{"compound": "rhodium tantalum oxide RhTaO4", "space_group": "I4_1md, tetragonal", "method": "r²SCAN", "volume [A^3/atom]": 11.2}
{"compound": "barium europium fluoride BaEuF4", "space_group": "P2_1/m, monoclinic", "method": "r²SCAN", "volume [A^3/atom]": 16.2}
{"compound": "calcium titanium oxide Ca2Ti3O8", "space_group": "C2/m, monoclinic", "method": "PBE0", "volume [A^3/atom]": 12.2}
{"compound": "iridium silicide IrSi2", "space_group": "Cmce, orthorhombic", "method": "rev-vdW-DF2", "volume [A^3/atom]": 14.9}
{"compound": "GeNb2O5S", "space_group": "Cc, monoclinic", "method": "r2SCANh", "volume [A^3/atom]": 14.3}
{"compound": "MgCdIn2 intermetallic", "space_group": "P4/mmm, tetragonal", "method": "r2SCAN+rVV10", "volume [A^3/atom]": 22.7}
{"compound": "CuBe2BS4", "space_group": "I-42m, tetragonal", "method": "r²SCAN", "volume [A^3/atom]": 14.3}
{"compound": "LiNiPO4", "space_group": "Pnma", "method": "r2SCAN+U", "volume [A^3/atom]": 9.8, "experimental value": "volume = 9.81 Å³/atom (diffraction)"}